First-principles data

SnPtS₂Se₂ (No. 6) was studied in PBE+D3(BJ), where its bulk modulus equals 45 GPa. Within DFT-PBE, beta-Ge3N4 (P63/m) is found to have a volume of 12.9 Å³ per atom. Within DFT (LDA), Sr2ZnWO6 (P21/c) is found to have a volume of 12.1 Å³ per atom. In the lab, it shows a volume of 12.52 Å³/atom (diffraction). Na₂TaNbO₆ (No. 38) was studied in SevenNet-0 (machine-learned potential), where its lowest optical phonon at the zone centre (negative if imaginary) equals 28.74 cm⁻¹. Within PBE+D3(BJ), ZnO (P42/mnm) is found to have a lowest optical phonon at the zone centre (negative if imaginary) of 42.14 cm⁻¹. Within DFT-PBEsol, CdZn3Te4 (P3m1) (+1.2% biaxial strain in the (0001) plane) is found to have a volume of 30.0 Å³ per atom. Within vdW-DF-cx, RuNiGe2 (Pmc21) (remark: doubtful: it includes the strain energy of another functional's geometry) is found to have an energy of formation of -0.24 eV per atom. BPS₄ (boron thiophosphate) (No. 23) (+3.6% (001) biaxial strain) was studied in HSE06@PBE, where its computed band gap equals 3.15 eV. As measured, unstrained BPS4 (alloy, Ibam) has a band gap of 3.3 eV (UV-vis-NIR spectroscopy). Hf₃Nb₃CrN₇ (No. 8) (-0.75% (010) biaxial strain) was studied in DFT (LDA), where its volume equals 10.4 Å³ per atom. ScTi6Ta (P-6m2) was studied in PET-OMAD-S (machine-learned potential), where its energy of formation equals 0.06 eV per atom. CrTaTe₄ (No. 10) was studied in rev-vdW-DF2, where its density of states within about 0.2 eV of the Fermi level equals 0.408 states/eV per atom, its spin polarisation near the Fermi level equals -5.94 % and its largest spin moment on one atom equals 2.667 μB. Within DFT (r2SCAN), Na₂Re₂AsP (No. 99) is found to have a density of states within about 0.2 eV of the Fermi level of 0.458 states/eV per atom. Within DFT (LDA), InB2N2Sb (P3m1) (at 1.5 GPa) is found to have a density of states within about 0.2 eV of the Fermi level of 0.126 states/eV per atom. Ba₂TiSnO₆ (No. 25) (+0.8% [001] uniaxial strain) was studied in DFT (r2SCAN), where its volume equals 13.6 Å³ per atom. Within DFT (LDA), a 2D slab of ordered Hf₀.₅Zr₀.₅S₂ (ε_xx = +3.6%, other strain components zero, x ∥ shortest lattice vector) is found to have an electron affinity of 5.45 eV. Within PW91, TaNb₂C₃ (No. 71) (-2% (001) biaxial strain) is found to have a density of states within about 0.2 eV of the Fermi level of 0.331 states/eV per atom, an energy relative to the unstrained cell of 18.59 meV/atom and a mean in-plane stress, positive in tension of -13.65 GPa.